* BaTe (space group Cmcm, No. 63): GGA-PBE cell volume per atom 41.2 Å³/atom [observed: BaTe (Fm-3m): volume 42.62 Å³/atom (diffraction)]
* NaB2F7 (space group C2, No. 5): r²SCAN cell volume per atom 13.3 Å³/atom
* Mn2Zn2N (space group P4/mmm, No. 123): r²SCAN cell volume per atom 12.9 Å³/atom
* FeVO3 (space group Pnma): r2SCAN+rVV10 cell volume per atom 10.2 Å³/atom